First-principles data

According to r²SCAN+U+rVV10, Fe<sub>2</sub>CrBr<sub>6</sub> [Pnnm] has a max. AM spin splitting of 0.31 eV, an average altermagnetic spin splitting of 0.088 eV and an energy gain of the most stable altermagnetic configuration over the lowest non-altermagnetic one of 7.1 meV per magnetic atom.

At the r2SCAN level, NaVSb [Pmma] shows a formation energy from the elements of -0.3 eV per atom.

At the r²SCAN+rVV10 level, Zr<sub>5</sub>Sn<sub>2</sub>Te<sub>2</sub>S<sub>10</sub> [Pm] (spin-unpolarized) shows a formation energy from the elements of -1.4 eV per atom.

According to DD-r²SCANH with spin-orbit coupling, NaMg<sub>2</sub>InTe<sub>4</sub> [I-42m] has an excess of the smallest direct bandgap over the fundamental bandgap at the DD-r2SCANH level of 0.00 eV.

According to r2SCAN, Cu<sub>3</sub>MnRu<sub>4</sub>O<sub>12</sub> [Im-3] has a maximum on-site magnetic moment of 4.55 Bohr magnetons, a magnetic polarization J of 0.58 T and a magnitude of the spin polarisation P at the Fermi energy of 100 %.

At the r2SCAN level, RbAuTe [Pmma] shows a cell volume per atom of 39 Å3/atom. As measured, it has a volume of 36.20 Å³/atom (diffraction).

According to HSE06, Li<sub>7</sub>Si<sub>2</sub> [P-3m1] has a cell volume per atom of 15 Å3/atom.

At the PBE level, HfTaFe<sub>2</sub>Sb<sub>2</sub> [I-42d] shows a maximum on-site magnetic moment of 0.55 Bohr magnetons, a magnetic polarization J of 0.10 T, a magnitude of the spin polarisation P at the Fermi energy of 84 % and a min(E<sub>non</sub>-FM) − E<sub>FM</sub> of 6 meV per magnetic atom.